First-principles data

HSE12s run on Mo8Cr (space group I4/mmm, No. 139), under biaxial strain of +2% in the (001) plane finished: calculated band gap = 0.00 eV
HSE12 run on 3R-MoSe2 (space group R3m, No. 160), +1% uniaxial strain parallel to [0001] finished: calculated band gap = 1.72 eV; vs experiment: MoSe2 (3-layer polytype, R3m): optical gap 1.4 eV (nanostructure, 2 layers, 4 K, photoluminescence)
B3LYP run on C2H4As4 (space group Cc, No. 9) finished: calculated band gap = 2.65 eV
DFT (PBEsol) run on ordered Mg0.75Zn0.25Se0.25S0.5Te0.25 (space group Pmm2, No. 25), ordered, space group Pmm2, 29% unlike pairs finished: calculated band gap = 1.42 eV
M06-SX run on rhombohedral Sb2Te3, +1.2% shear deformation between [11-20] and [1-100] finished: calculated band gap = 0.52 eV; vs experiment: unstrained Sb2Te3 (rhombohedral tetradymite-type, R-3m): band gap 0.26 eV (4.2 K, tunnelling spectroscopy)
HSE06+D3(BJ) run on C14H4S12 (space group P-1, No. 2), external pressure of 2 GPa finished: calculated band gap = 1.72 eV
sX-LDA run on La3CuSnS7 (space group P63, No. 173) finished: calculated band gap = 2.67 eV
HSE06 hybrid DFT run on NiTa2O6 (space group Cmmm, No. 65) (remark: not the ground state) finished: calculated band gap = 2.98 eV
HSE06 hybrid DFT run on Sn2TeSe6 (space group C2/m, No. 12) finished: calculated band gap = 0.62 eV
DFT-LDA run on LaIBr (space group P21/m, No. 11) finished: calculated band gap = 0.00 eV
HSE06+D3(BJ) run on C10H6N4O4 (space group Fmmm, No. 69) finished: calculated band gap = 3.16 eV
PBEsol+DMFT run on Fe3Co2Pt6Ni (space group Amm2, No. 38), external pressure of 4.5 GPa finished: calculated band gap = 0.00 eV
DFT-LDA run on Na2CrO4 (space group R-3), +0.5% biaxial strain in the (0001) plane finished: calculated band gap = 2.90 eV
r2SCAN meta-GGA run on ScAu6Zn (space group P4/mmm, No. 123), constrained to the TiAu6Zn lattice (remark: doubtful: it relaxed to a cell whose proportions differ from the given one's by over 8%) finished: calculated band gap = 0.00 eV
PBEsol+DMFT run on ReMo2Se4Te2 (space group P3m1, No. 156) finished: calculated band gap = 0.00 eV
B1WC run on CsRbOsO4 (space group I-4), I-4 order with 100% unlike pairs finished: calculated band gap = 2.48 eV
HSE06@PBE run on HfSn2S6, 2D sheet finished: calculated band gap = 1.93 eV
HSE06 hybrid DFT run on Pb4Sn3Se7 (space group R3m, No. 160) finished: calculated band gap = 0.28 eV
HSEsol run on Y2NiPdAs2 (space group Pmc21, No. 26) finished: calculated band gap = 0.00 eV
DD-PBE0 run on C4F12O5Sb2 (space group C2/c, No. 15), external pressure of 4 GPa finished: calculated band gap = 8.79 eV
evGW@r2SCAN run on Si2SO3 (space group C2), C2 order with 54% unlike pairs finished: calculated band gap = 8.36 eV
r2SCAN meta-GGA run on Cs2InH5 (space group P4/mmm, No. 123) finished: calculated band gap = 1.99 eV
HSE06 hybrid DFT run on KTe (space group P-62m), at 0.5 GPa (remark: doubtful: differences from other cells or methods may come from unequal k-meshes, smearings or other settings) finished: calculated band gap = 0.89 eV
r2SCAN meta-GGA run on Rb2VBr5 (space group I4mm, No. 107) finished: calculated band gap = 0.00 eV
DFT (PBEsol) run on ordered Ti2Zn0.5Cd0.5 (space group Pmmn, No. 59) finished: calculated band gap = 0.00 eV
MS2 run on KScSSe (space group R3m, No. 160) finished: calculated band gap = 1.90 eV
HSE06 hybrid DFT run on CdAl4Sb4Se (space group R3m, No. 160), +2.4% uniaxial strain parallel to [11-20] finished: calculated band gap = 1.45 eV
DFT (PBEsol) run on MgGeAs2 (space group I-42d), at 0.5 GPa finished: calculated band gap = 0.72 eV
PBEsol+D3(BJ) run on AgNCO (space group P21/m), at 1.5 GPa finished: calculated band gap = 2.94 eV
rSCAN run on ordered ZnSe0.2Te0.8 (space group I-4, No. 82) finished: calculated band gap = 1.77 eV
MS-PBEl run on Pb5Se5S (space group C2/m, No. 12) finished: calculated band gap = 0.00 eV
HSE06 hybrid DFT run on Mn2SiGe (space group P21), -0.8% biaxial strain in the (001) plane finished: calculated band gap = 0.00 eV